1. NbCu3 in P4/mmm: PET-OMAD-S (machine-learned potential) lowest ω_opt(Γ) (< 0 if imaginary) 129.4 cm^-1
2. CuAlSnSe4 in I-4, No. 82: DD-RSH-CAM calculated smallest valence-to-conduction band gap at the same k-point 2.143 eV
3. InAl2P2As in I-4m2, No. 119, uniaxially strained by -2.4% along [110]: DFT-r2SCAN cell volume per atom 23 Å³ per atom
4. Na2La4Ta2S11O in P1, No. 1, P = 1.5 GPa: DFT-PBEsol (remark: without LO-TO splitting) highest optical phonon frequency at Γ 614 cm^-1
5. CaMnSiCO6 in R3, No. 146: DFT-r2SCAN (remark: doubtful) hole effective mass (harmonic mean over directions) 5.776 m0
6. CsNaTiO3 in Cmcm, No. 63: PBEsol+DMFT largest paramagnetic-state d-shell local moment at long times 0.000 μ_B, max. d-shell μ_inst 1.208 μ_B
7. LaZnGa3 in I4mm: vdW-DF3-opt1 calculated band gap Eg 0.0 eV
8. hexagonal HfB2: RPA@r2SCAN enthalpy of formation -1.0 eV atom⁻¹; vs experiment: formation enthalpy -334.7 kJ/mol (hexagonal, 298 K)
9. Hg2Mg2STe2Se in Amm2, No. 38: DFT-HSE06 electron band mass 0.13 m0
10. hexagonal InN, uniaxially strained by -1.6% along [11-20]: DFT-HSE06 cell volume per atom 15 Å³ per atom; vs experiment: unstrained InN (P63mc): volume 15.39 Å³/atom (diffraction)
11. InAl3Se4 in P63mc: optB88-vdW calculated band gap Eg 1.2 eV
12. Hf4TiS6Se4 in P3m1, No. 156, uniaxially strained by +1% along [1-100]: PET-OMat-S+D3(BJ) (machine-learned potential) (remark: without LO-TO splitting) highest optical phonon frequency at Γ 330 cm^-1